Experiment gives Ba2SiO4 (Pnma) a volume of 15.84 Å³/atom (diffraction). RPBE predicts that β-K2SO4-type barium orthosilicate has a mean atomic volume of 17.1 Å3/atom.

BEEF-vdW predicts that TiCl4 (titanium tetrachloride) in P2_1/c, No. 14 has a formation energy per atom of -1.77 eV atom⁻¹.

HSE06 predicts that Pt2B in P6_3/mmc, No. 194 has a magnetic moment per atom of 0.06 μB/atom.

r2SCANh predicts that scheelite-type barium molybdate in I4_1/a, No. 88 has an elastic tensor component C33 of 87.5 GPa, an elastic tensor component C44 of 29.2 GPa and an elastic tensor component C66 of 34.8 GPa.

In experiments on HfB2 (P6/mmm), the volume is 9.90 Å³/atom (diffraction). HSE06 predicts that hexagonal hafnium diboride has a mean atomic volume of 9.9 Å3/atom.

r2SCANh predicts that K3SbS4 in Cmc21 has a computed direct band gap of 3.40 eV.

In the lab, Nb3Pb (Pm-3n) shows a volume of 18.30 Å³/atom (diffraction). RPBE predicts that A15 Nb3Pb has a mean atomic volume of 19.7 Å3/atom.

r2SCAN+rVV10 gives TbPO4 (terbium phosphate) in I4_1/amd, No. 141 a bulk modulus B of 161 GPa.

Experiment gives NaBaP3O9 (P212121) a = 5.785, b = 11.055, c = 12.278 Å (diffraction, on the paper's own axes). vdW-DF-cx gives NaBaP3O9 in P212121 a cell parameter a of 5.769 Å, a lattice parameter b of 11.073 Å and a lattice parameter c of 12.326 Å.

PBEsol predicts that TiP-type molybdenum monocarbide has a bulk modulus B of 358 GPa.

In experiments on Y3Ga5O12 (Ia-3d), the bulk modulus is 175 GPa (garnet, single crystal, from measured elastic constants, Brillouin scattering). optB86b-vdW gives yttrium gallium garnet (Y3Ga5O12) a bulk modulus B of 165 GPa.

In experiments on Ba4Ge3S9Cl2 (P63), the band gap is 2.91 eV (hexagonal). G0W0@HSE06 gives Ba4Ge3S9Cl2 in P6_3, No. 173 (structure relaxed with r2SCAN+rVV10) a computed energy gap of 4.71 eV.

r2SCAN+D3 gives M-type hexaferrite BaFe12O19 (remark: D3 may have made this false) a formation energy per atom of -1.81 eV atom⁻¹.

In experiments on FeTe2 (Pnnm), a = 5.29, b = 6.27, c = 3.86 Å (on the paper's own axes). r2SCAN gives marcasite FeTe2 in Pnnm a cell parameter a of 5.629 Å, a lattice parameter b of 6.657 Å and a lattice parameter c of 4.042 Å.

In experiments on Sb (R-3m), the longitudinal speed of sound is 3420 m/s, the transverse speed of sound is 1.8 km/s (α-As type) and the Debye temperature is 211 K (rhombohedral, 0 K). rev-vdW-DF2 predicts that rhombohedral Sb in R-3m has a v_L of 3.37 km s⁻¹, a transverse speed of sound of 2.02 km s⁻¹ and a Debye temperature of 201 K.

MS2 gives YCo3B2 in P6/mmm a formation energy per atom of -0.37 eV atom⁻¹.